Calculated properties

crystal & space group & system & method & remark & calculated band gap [eV] & observed \\
\hline
MgZnO2 & P3m1 & biaxially strained by +3% in the (0001) plane & vdW-DF-C09 & doubtful: it relaxed to a cell whose proportions differ from the given one's by over 8% & 1.54 & MgZnO2 (alloy, P63mc): band gap = 4.5 eV (film) \\